## TaTiCo<sub>3</sub>Cu (space group R3m)
r2SCAN results
remark: doubtful: the cells may be in different spin or electronic states, so their differences needn't come from the stated change
volume: 12.4 Å³/atom

## NaSrSb (space group P6<sub>3</sub>/mmc), ε_[1-100] = +0.5%, uniaxial
r2SCAN results
volume: 32.0 Å³/atom

## LaAlTeSe (space group Pm)
HSE06 results
volume: 27.0 Å³/atom

## Ag2CuSn2 (space group I4/mmm)
HSE06 results
volume: 20.4 Å³/atom

## VTi2SiC4 (space group P3m1)
PBEsol results
volume: 11.8 Å³/atom

## HgTaNi₂ (space group P4/mmm, #123)
HSEsol results
volume: 14.4 Å³/atom

## Sr3V2O8 (space group C2/m)
HSE06 results
volume: 14.2 Å³/atom
measured: Sr3V2O8 (R-3m): volume 14.10 Å³/atom (diffraction)

## Mo<sub>12</sub>IrRh<sub>3</sub> (space group Fm-3)
SevenNet-0 (machine-learned potential) results
volume: 15.5 Å³/atom

## CuAs<sub>2</sub>O<sub>4</sub> (copper(II) metaarsenite) (space group P4<sub>2</sub>/mbc), biaxial ε<sub>∥</sub> = +1.5%, (110) plane
rev-vdW-DF2 results
volume: 15.3 Å³/atom
measured: unstrained CuAs2O4 (P42/mbc): volume 14.65 Å³/atom (diffraction)

## MgInF<sub>5</sub> (space group Immm)
AM05 results
volume: 14.1 Å³/atom

## ordered Sn<sub>0.5</sub>Ge<sub>0.25</sub>Si<sub>0.25</sub> (space group R-3m), biaxial ε<sub>∥</sub> = +1.2%, (11-20) plane
PBEsol results
volume: 28.2 Å³/atom

## Co<sub>2</sub>PtNi (space group Pmma), pressurized to 2 GPa
MACE-MPA-0 (machine-learned potential) results
volume: 12.2 Å³/atom

## ordered CuS<sub>0.5</sub>Te<sub>0.5</sub> (space group I-42d)
r2SCAN results
volume: 20.7 Å³/atom

## PtCo<sub>5</sub>Al<sub>6</sub> (space group Cmmm)
r2SCAN results
volume: 11.9 Å³/atom

## ordered Mg<sub>1.5</sub>Zn<sub>0.5</sub>Au (space group Cmmm)
PBEsol results
volume: 17.2 Å³/atom

## SrAgO<sub>2</sub> (space group Cmmm)
MACE-MPA-0 (machine-learned potential) results
volume: 16.0 Å³/atom

## Y4SiPTeSe (space group P2/m)
PBEsol results
volume: 24.4 Å³/atom

## Ni<sub>2</sub>CuAuTe<sub>8</sub> (space group C2/m)
r²SCAN+rVV10 results
volume: 24.0 Å³/atom

## Hf2ZrSnS8 (space group P1), at 0.5 GPa
MACE-MPA-0+D3(BJ) (machine-learned potential) results
volume: 21.6 Å³/atom

## ordered Ga<sub>0.5</sub>Al<sub>0.5</sub>Sb<sub>0.625</sub>As<sub>0.375</sub> (space group P3m1), biaxial ε<sub>∥</sub> = -1.5%, (11-20) plane
PET-MAD-S 1.6+D3(BJ) (machine-learned potential) results
volume: 25.8 Å³/atom

## UCuP2 (space group I4/mmm), +3% biaxial strain in the (001) plane
PBEsol results
volume: 16.1 Å³/atom

## RbGeCl<sub>3</sub> (rubidium germanium chloride) (space group R-3)
PBEsol results
remark: doubtful: two programs disagree under PBEsol
volume: 34.1 Å³/atom
measured: RbGeCl3 (P21/m): volume 30.86 Å³/atom (diffraction)

## SrMg₃PbN₄ (space group Cm, #8)
MS-PBEl results
volume: 15.0 Å³/atom

## Ti<sub>3</sub>Ru<sub>2</sub>NiGa<sub>2</sub>Al (space group Amm2)
PBEsol results
volume: 14.3 Å³/atom